DFT results

CuGaSSe [Cc] (+1.2% (100) biaxial strain) was studied in RPBE, where its E_strain equals 2.262 meV/atom and its mean in-plane stress σ∥ (positive = tensile) equals 1.309 GPa. Within HSEsol, a sheet of C is found to have a theoretical VBM–CBM gap of 0.00 eV. Within HSE06@PBE, a two-dimensional crystal of ordered Sn0.5Ge0.5O is found to have an electron affinity (EA) of 3.67 eV. Fe2PI [P-6m2] was studied in HSEsol, where its highest spin magnetic moment among all atomic sites equals 3.350 Bohr magnetons. P-AuBr ([100] axis strained uniaxially by -0.75%) was studied in PBE+D3(BJ) (remark: doubtful), where its directionally averaged hole effective mass (harmonic mean) equals 0.706 m_e. Within GGA-PBEsol, ordered HfGe0.5Si0.5O4 [I-4] (+1.6% biaxial strain parallel to (001), zero out-of-plane strain) is found to have a mean in-plane stress σ∥ (positive = tensile) of 9.523 GPa. Within SCAN, AgIn [Pm-3m] is found to have an electronic density of states near the Fermi level (within about 0.2 eV) of 0.367 states/eV per atom and a Fermi-surface average of vF of 12.69 10⁵ m/s. HfTi3N4 [Cmmm] (+2% biaxial strain in the (100) plane) was studied in TPSS, where its electronic density of states near the Fermi level (within about 0.2 eV) equals 0.427 states/eV per atom. Within GGA-PBE, TaWO4 [Cmmm] (+1% (001) biaxial strain) is found to have a first-shell Ta bond distance (max.) of 2.085 Å and a strain component in the direction normal to (001) of -0.716 %. Within GGA-PBE, rutile-type ZrO2 (+2.4% (001) biaxial strain) is found to have an E_strain of 14.31 meV/atom and a mean in-plane stress σ∥ (positive = tensile) of 7.024 GPa. MgO [P4_2/mnm] was studied in HSE06@PBE, where its theoretical VBM–CBM gap equals 4.94 eV. Measurements on MgO (rock-salt, Fm-3m) find a band gap of 8.0 eV (approximate value). Within vdW-DF, Ga4AsSb3 [Fmm2] (Amm2 order with 50% unlike pairs) (remark: doubtful: it includes the strain energy of another functional's geometry) is found to have a total energy with respect to the Pmm2-ordered phase of -1.304 meV/atom. Within AM05, cubic antiperovskite Ca3PbO ([110] axis strained uniaxially by -1%) is found to have a softest optical mode frequency at q = 0 (negative if unstable) of 101.8 cm⁻¹. Fe6AgSn4 [R-3m] was studied in PET-OMat-S (machine-learned potential), where its average volume per atom equals 16.3 Å³/atom. cubic Na3SbSe4 was studied in GGA-PBE, where its softest optical mode frequency at q = 0 (negative if unstable) equals 50.23 cm⁻¹ and its optical birefringence (extraordinary minus ordinary) equals 0.000. FeSe [P6_3mc] was studied in r2SCAN+rVV10 (remark: doubtful: it includes the strain energy of another functional's geometry), where its enthalpy of formation equals 0.20 eV per atom. Experimentally, FeSe (P4/nmm) has a formation enthalpy of -75.3 kJ/mol (298 K). Sb5Al3P4As4 [P1] was studied in r²SCAN (remark: doubtful: it relaxed to a cell whose proportions differ from the given one's by over 8%), where its enthalpy of formation equals -0.14 eV per atom. ordered In0.8Al0.2P [Cm] ([010] axis strained uniaxially by -2.25%) was studied in PBEsol+D3(BJ), where its directionally averaged hole effective mass (harmonic mean) equals 0.192 m_e. ordered ScGa0.5Al0.5O3 [P-6m2] ([1-100] axis strained uniaxially by -2.25%) was studied in SCAN, where its directionally averaged hole effective mass (harmonic mean) equals 1.215 m_e. Within GGA-PBE, vacancy-ordered double perovskite Rb2TeCl6 [Fm-3m] (-3.6% biaxial strain in the (001) plane, other dimensions held) is found to have a mean clamped-ion dielectric constant of 3.320, a directionally averaged long-wavelength refractive index of 1.822 and an optical birefringence (extraordinary minus ordinary) of -0.004. In experiments on unstrained Rb2TeCl6 (Fm-3m), the refractive index is 1.867 (powder, at 589 nm, grain immersion in white light). KCuO [I4/mmm] was studied in LAK (remark: doubtful: it includes the strain energy of another functional's geometry), where its enthalpy of formation equals -1.22 eV per atom. Within PBE+SOC, AlGaN2 [P3m1] is found to have a theoretical VBM–CBM gap of 2.79 eV. AgAu4Sb [P-6m2] was studied in GGA-PBEsol, where its theoretical density equals 15.22 g/cc, its mean NN distance equals 2.753 Å, its unit cell dimension a equals 4.762 Å, its lattice parameter c equals 5.653 Å and its mean distance d_avg of the 11 nearest atoms from the Sb site equals 2.958 Å. Within GGA-PBEsol, ordered Mg0.5Cd0.5Co2O3 [Cm] (remark: not the ground state) is found to have a net spin moment of 1.00 μB per atom.